In experiments on CuF2 (P21/c), the formation enthalpy is -540 kJ/mol (298 K). Calculations on CuF2 in P42/mnm with DFT-LDA (remark: doubtful: it includes the strain energy of another functional's geometry) yield an E$_{form}$ of -1.58 eV atom⁻¹.

Calculations on Ti2GaO in P63/mmc with SevenNet-0 (machine-learned potential) yield an E$_{form}$ of -1.40 eV atom⁻¹.

Calculations on rhombohedral Rh$_{2}$PtTi$_{2}$Al$_{2}$ in R3m (1:1 superlattice) with PET-OMat-S (machine-learned potential) yield an arithmetic mean of the Voigt and Reuss shear moduli of 66.81 GPa, a polycrystalline Young's modulus (Hill) of 174.9 GPa, a maximum phonon frequency at Γ (simulation cell) of 326.4 cm^-1, a Voigt-Reuss-Hill Poisson ratio ν$_{VRH}$ of 0.309, a longitudinal sound velocity v$_{l}$ (polycrystalline) of 5.403 km/s and an aggregate shear-wave velocity V$_{S}$ of 2.841 km/s.

Calculations on orthorhombic BaSrMgZnN in Pmmm (1:1 superlattice) with r2SCAN meta-GGA yield an E$_{form}$ of -0.34 eV atom⁻¹.

Calculations on Zn2SnGeAs4 in Pc (2 + 2 superlattice) with HSE06 hybrid DFT (remark: doubtful: a label or description may not fit the structure that was computed) yield a calculated band gap E$_{g}$ of 0.72 eV.

With RPA@r²SCAN, we obtain for tetragonal HfZrTi$_{2}$Ge$_{2}$ in P4mm (1:1 superlattice) an E$_{form}$ of -0.74 eV atom⁻¹.

With r2SCAN meta-GGA, we obtain for orthorhombic Sc$_{2}$AgMg in Cmcm a unit-cell parameter a of 6.969 angstrom, a cell length b of 10.04 angstrom, a c of 4.882 angstrom, a density of 4.317 g/cm³, an average nearest-neighbor distance ⟨d$_{NN}$⟩ of 2.940 angstrom and a mean Mg–neighbor distance (14 nearest neighbors) of 3.218 angstrom.

With r2SCAN meta-GGA, we obtain for trigonal Pb$_{2}$SeS in P$\bar{3}$m1 (3:3 superlattice) a mean atomic volume of 28.0 Å³ per atom.

In the lab, NbIrSi (Pnma) shows a volume of 14.76 Å³/atom (diffraction). Calculations on orthorhombic NbIrSi in Pnma with r²SCAN+rVV10+SOC yield a mean atomic volume of 14.7 Å³ per atom.

Calculations on cubic Cu$_{3}$In in Pm$\bar{3}$m with WC yield a calculated band gap E$_{g}$ of 0.00 eV.

Calculations on V2Cr2GaSnC2 in P-3m1 (2 + 2 superlattice) with r2SCAN meta-GGA (remark: doubtful) yield an E$_{form}$ of -0.24 eV atom⁻¹.

With r²SCAN+rVV10, we obtain for orthorhombic Zr$_{2}$InAl in Cmmm a reflectivity at 589 nm of 46.81 %, a refractive index at a wavelength of 589 nm of 3.031, a k (589 nm) of 2.558, a refractive index at a wavelength of 193 nm of 1.712 and a k (193 nm) of 2.551.